1. InGaAl2O6 [R3], -1.6% biaxial strain in the (0001) plane: DFT-LDA electron effective mass 0.29 m_e
2. intermetallic PdNi3Ag2Sn2 [Pm], biaxially strained by -0.75% in the (010) plane: SevenNet-0 (machine-learned potential) volume 15.5 Å³/atom
3. LiHgB2C2 [P-3m1], at 2 GPa: PBE+D3(BJ) change in volume -2.276 %
4. ordered Sn0.375Ge0.0625Si0.5625 [R3m], under uniaxial strain of -1% in the [11-20] direction: GGA-PBE energy relative to the unstrained cell 0.844 meV/atom, uniaxial stress, positive in tension -0.938 GPa
5. ZrTi3Si2Ge2 [Pm]: GGA-PBE formation energy -0.71 eV/atom
6. Cs2AuYI6 [P4/mmm]: r2SCAN meta-GGA volume 45.9 Å³/atom
7. wurtzite GaN [P63mc], +1.5% biaxial strain in the (0001) plane, other dimensions held: Tersoff (force field) (remark: without LO-TO splitting) highest zone-center phonon 758 cm-1 [experimental value: unstrained GaN (P63mc): highest zone-centre phonon 692 cm⁻¹ (300 K, inelastic x-ray scattering)]
8. In6Se5S, sheet, under an in-plane biaxial strain of +1%: MS2 (remark: doubtful) hole mass (harmonic mean over directions) 3.261 m_e
9. B20 CoSi [P213], under uniaxial strain of -4.5% in the [110] direction: GFN1-xTB (tight binding) energy relative to the unstrained cell 15.44 meV/atom, uniaxial stress, positive in tension -9.644 GPa
10. BiVO4 [Cmmm]: PET-MAD-S 1.6 (machine-learned potential) (remark: without LO-TO splitting) highest zone-center phonon 657 cm-1 [experimental value: BiVO4 (C2/c): highest zone-centre phonon 831 cm⁻¹ (295 K, Raman scattering)]
11. Pb3Zr2TiO9 (lead zirconium titanium oxide) [Pm], biaxially strained by +0.8% in the (010) plane: MACE-MPA-0 (machine-learned potential) energy relative to the unstrained cell 0.885 meV/atom, mean in-plane stress, positive in tension 1.171 GPa
12. TiPtSe2Te2, sheet, +4% uniaxial strain along the shortest lattice vector: r2SCAN meta-GGA lattice constant a 3.895 Å, lattice constant b 6.223 Å, mean distance to the nearest neighbour 2.589 Å, height between the outermost atoms 3.374 Å, shortest distance from Ti to its first shell of neighbours 2.525 Å, longest distance from Ti to its first shell of neighbours 3.361 Å
13. stishovite (SiO2) [P42/mnm]: GGA-PBEsol formation energy -2.82 eV/atom [experimental value: formation enthalpy -874.4 kJ/mol (stishovite, 298 K)]
14. BaMgC2O6 [R-3m], +0.75% biaxial strain in the (10-10) plane: GGA-PBE lattice constant a 5.072 Å, lattice constant c 17.00 Å, density 3.684 g/cm³, mean distance to the nearest neighbour 1.542 Å, shortest distance from Ba to its first shell of neighbours 2.973 Å, longest distance from Ba to its first shell of neighbours 3.342 Å [experimental value: unstrained BaMgC2O6 (norsethite, R32): density 3.838 g/cm³ (298 K, X-ray); unstrained BaMgC2O6 (R-3m): a = 5.022, c = 16.77 Å (diffraction)]
15. CuSbPCl [P3m1], biaxially strained by -1.5% in the (0001) plane: PBE+D3(BJ) (remark: doubtful) strain normal to the (0001) plane 1.604 %
16. ordered Mg2Cd0.5Zn0.5As2 [Pm]: PW91 theoretical smallest direct gap 0.549 eV
17. ordered W0.25Mo0.75Se0.5Te1.5 [Cm], under uniaxial strain of -1% in the [010] direction: rev-vdW-DF2 theoretical band gap 0.67 eV
18. TiHfC2 [R3m]: GGA-PBE electron effective mass 0.52 m_e
19. K3Co2NiF9 (potassium cobalt nickel fluoride) [R-3m]: PBE+U magnetic moment 0.53 μB/atom
20. intermetallic CaIn2 [P63/mmc], biaxially strained by +1% in the (10-10) plane: GGA-PBEsol density of states within about 0.2 eV of the Fermi level 0.170 states/eV per atom, energy relative to the unstrained cell 1.309 meV/atom, mean in-plane stress, positive in tension 0.817 GPa
21. C2Si5 [Imma]: PET-OMat-S (machine-learned potential) volume 19.1 Å³/atom
22. intermetallic HfCu [Pm-3m]: PW91 density of states within about 0.2 eV of the Fermi level 1.429 states/eV per atom, mean Fermi velocity 2.637 10⁵ m/s
23. ZrCuSi2 (zirconium copper silicide) [P4/nmm], biaxially strained by -2% in the (001) plane: GGA-PBEsol density of states within about 0.2 eV of the Fermi level 0.367 states/eV per atom, energy relative to the unstrained cell 10.11 meV/atom, mean in-plane stress, positive in tension -5.567 GPa
24. Hf2ZrSiO8 [Cm]: GGA-PBE (remark: doubtful) electron effective mass 0.96 m_e